DFT results

Within PBEsol on HSE06 bands + spin-orbit coupling, ScInN2 (space group P3m1) (-3% uniaxial strain along [1-100]) is found to have a direction-averaged μe at room temperature of 719.1 cm²/(V s), an electron mobility along the stress direction at room temperature of 871.6 cm²/(V s), an average electron mobility perpendicular to the stress at room temperature of 642.9 cm²/(V s), a 300 K hole mobility μp, avg. over crystal directions of 35.23 cm²/(V s), a μh along the stress axis at room temperature of 74.83 cm²/(V s) and an average μh normal to the stress axis at room temperature of 15.42 cm²/(V s). TeSe2 (space group C2) was studied in PBEsol on HSE06 bands + spin-orbit coupling, where its direction-averaged μe at room temperature equals 600.0 cm²/(V s), its mean μe in the strained plane at room temperature equals 738.9 cm²/(V s), its electron mobility perpendicular to the strained plane at room temperature equals 322.3 cm²/(V s), its 300 K hole mobility μp, avg. over crystal directions equals 123.0 cm²/(V s), its 300 K average hole mobility in the plane of the applied strain equals 153.7 cm²/(V s) and its hole mobility μh normal to the plane of strain at room temperature equals 61.74 cm²/(V s). ScAlN2 (space group C2/m) was studied in PBEsol on HSE06 bands + spin-orbit coupling, where its direction-averaged μe at room temperature equals 282.3 cm²/(V s) and its 300 K hole mobility μp, avg. over crystal directions equals 193.5 cm²/(V s). Mg2SeTe (space group R3m) (biaxial ε∥ = -3.6%, (0001) plane) was studied in PBEsol on HSE06 bands + spin-orbit coupling, where its direction-averaged μe at room temperature equals 340.4 cm²/(V s), its mean μe in the strained plane at room temperature equals 313.7 cm²/(V s), its electron mobility perpendicular to the strained plane at room temperature equals 393.8 cm²/(V s), its 300 K hole mobility μp, avg. over crystal directions equals 45.02 cm²/(V s), its 300 K average hole mobility in the plane of the applied strain equals 66.78 cm²/(V s) and its hole mobility μh normal to the plane of strain at room temperature equals 1.506 cm²/(V s). In2BP3 (space group I-4m2) (biaxial ε∥ = -1.5%, (001) plane) was studied in PBEsol on HSE06 bands + spin-orbit coupling, where its direction-averaged μe at room temperature equals 153.4 cm²/(V s), its mean μe in the strained plane at room temperature equals 203.2 cm²/(V s), its electron mobility perpendicular to the strained plane at room temperature equals 53.92 cm²/(V s), its 300 K hole mobility μp, avg. over crystal directions equals 295.4 cm²/(V s), its 300 K average hole mobility in the plane of the applied strain equals 292.2 cm²/(V s) and its hole mobility μh normal to the plane of strain at room temperature equals 301.8 cm²/(V s). InGa2N3 (space group P3m1) was studied in PBEsol on HSE06 bands + spin-orbit coupling, where its direction-averaged μe at room temperature equals 2248 cm²/(V s), its mobility of electrons within the basal plane at room temperature equals 2120 cm²/(V s), its mobility of electrons parallel to the c axis at room temperature equals 2504 cm²/(V s), its mean μe in the strained plane at room temperature equals 2120 cm²/(V s), its electron mobility perpendicular to the strained plane at room temperature equals 2504 cm²/(V s) and its 300 K hole mobility μp, avg. over crystal directions equals 50.78 cm²/(V s). Measurements on InGa2N3 (alloy, P63mc) find an electron mobility of 65 cm²/(V s) (film, doped, 300 nm, 1.7e+19 carriers per cm³, along c, 295 K, Hall mobility, mid-infrared optical Hall effect) and an electron mobility of 30 cm²/(V s) (film, doped, 300 nm, 1.7e+19 carriers per cm³, in the basal plane, 295 K, Hall mobility, mid-infrared optical Hall effect). CsLiMgTe2 (space group I-4m2) was studied in PBEsol on HSE06 bands + spin-orbit coupling, where its direction-averaged μe at room temperature equals 75.08 cm²/(V s), its mobility of electrons within the basal plane at room temperature equals 81.26 cm²/(V s) and its mobility of electrons parallel to the c axis at room temperature equals 62.73 cm²/(V s). Within PBEsol on HSE06 bands + spin-orbit coupling, cinnabar (HgS) (space group P3221) (biaxial ε∥ = -3%, (10-10) plane) is found to have a direction-averaged μe at room temperature of 51.50 cm²/(V s), a mean μe in the strained plane at room temperature of 56.07 cm²/(V s), an electron mobility perpendicular to the strained plane at room temperature of 42.34 cm²/(V s), a 300 K hole mobility μp, avg. over crystal directions of 18.89 cm²/(V s), a 300 K average hole mobility in the plane of the applied strain of 21.60 cm²/(V s) and a hole mobility μh normal to the plane of strain at room temperature of 13.47 cm²/(V s). Measurements on unstrained HgS (cinnabar (trigonal), P3121) find an electron mobility of 50 cm²/(V s). Within PBEsol on HSE06 bands + spin-orbit coupling, ZnO (space group F-43m) is found to have a direction-averaged μe at room temperature of 401.6 cm²/(V s), a mean μe in the strained plane at room temperature of 401.6 cm²/(V s) and an electron mobility perpendicular to the strained plane at room temperature of 401.6 cm²/(V s). Experimentally, ZnO (adamantine, P63mc) has an electron mobility of 200 cm²/(V s) (300 K, Hall mobility). Within PBEsol on HSE06 bands + spin-orbit coupling, β-Mg2Si (biaxial ε∥ = +3%, (110) plane) is found to have a direction-averaged μe at room temperature of 405.8 cm²/(V s), a mean μe in the strained plane at room temperature of 524.9 cm²/(V s), an electron mobility perpendicular to the strained plane at room temperature of 167.5 cm²/(V s), a 300 K hole mobility μp, avg. over crystal directions of 275.2 cm²/(V s), a 300 K average hole mobility in the plane of the applied strain of 121.0 cm²/(V s) and a hole mobility μh normal to the plane of strain at room temperature of 583.6 cm²/(V s). In the lab, unstrained Mg2Si (Fm-3m) shows an electron mobility of 405 cm²/(V s) (300 K) and a hole mobility of 65 cm²/(V s) (300 K, Hall mobility). Al2CO (space group I-42d) was studied in PBEsol on HSE06 bands + spin-orbit coupling, where its direction-averaged μe at room temperature equals 377.2 cm²/(V s), its mobility of electrons within the basal plane at room temperature equals 386.6 cm²/(V s), its mobility of electrons parallel to the c axis at room temperature equals 358.3 cm²/(V s), its 300 K hole mobility μp, avg. over crystal directions equals 25.57 cm²/(V s), its mobility of holes parallel to the basal plane at room temperature equals 21.81 cm²/(V s) and its c-axis μp at room temperature equals 33.09 cm²/(V s). CaPbSe2 (space group R-3m) was studied in PBEsol on HSE06 bands + spin-orbit coupling, where its direction-averaged μe at room temperature equals 136.0 cm²/(V s), its mobility of electrons within the basal plane at room temperature equals 157.3 cm²/(V s), its mobility of electrons parallel to the c axis at room temperature equals 93.49 cm²/(V s), its 300 K hole mobility μp, avg. over crystal directions equals 101.6 cm²/(V s), its mobility of holes parallel to the basal plane at room temperature equals 98.05 cm²/(V s) and its c-axis μp at room temperature equals 108.8 cm²/(V s). GeAlSbSe (space group P3m1) was studied in PBEsol on HSE06 bands + spin-orbit coupling, where its direction-averaged μe at room temperature equals 809.1 cm²/(V s), its mobility of electrons within the basal plane at room temperature equals 786.5 cm²/(V s), its mobility of electrons parallel to the c axis at room temperature equals 854.5 cm²/(V s), its 300 K hole mobility μp, avg. over crystal directions equals 346.8 cm²/(V s), its mobility of holes parallel to the basal plane at room temperature equals 518.5 cm²/(V s) and its c-axis μp at room temperature equals 3.352 cm²/(V s). Sc3AlN4 (space group C2/m) (-0.75% biaxial strain in the (001) plane) was studied in PBEsol on HSE06 bands + spin-orbit coupling, where its direction-averaged μe at room temperature equals 552.7 cm²/(V s), its mean μe in the strained plane at room temperature equals 678.5 cm²/(V s), its electron mobility perpendicular to the strained plane at room temperature equals 301.1 cm²/(V s), its 300 K hole mobility μp, avg. over crystal directions equals 280.5 cm²/(V s), its 300 K average hole mobility in the plane of the applied strain equals 295.9 cm²/(V s) and its hole mobility μh normal to the plane of strain at room temperature equals 249.6 cm²/(V s). Within PBEsol on HSE06 bands + spin-orbit coupling, InAl3N3P (space group Pm) (biaxial ε∥ = -1.5%, (001) plane) is found to have a direction-averaged μe at room temperature of 641.9 cm²/(V s), a mean μe in the strained plane at room temperature of 637.9 cm²/(V s), an electron mobility perpendicular to the strained plane at room temperature of 649.9 cm²/(V s), a 300 K hole mobility μp, avg. over crystal directions of 75.74 cm²/(V s), a 300 K average hole mobility in the plane of the applied strain of 107.8 cm²/(V s) and a hole mobility μh normal to the plane of strain at room temperature of 11.60 cm²/(V s). Ba2AuAs (space group R3m) was studied in PBEsol on HSE06 bands + spin-orbit coupling, where its direction-averaged μe at room temperature equals 89.84 cm²/(V s), its mobility of electrons within the basal plane at room temperature equals 91.49 cm²/(V s) and its mobility of electrons parallel to the c axis at room temperature equals 86.54 cm²/(V s).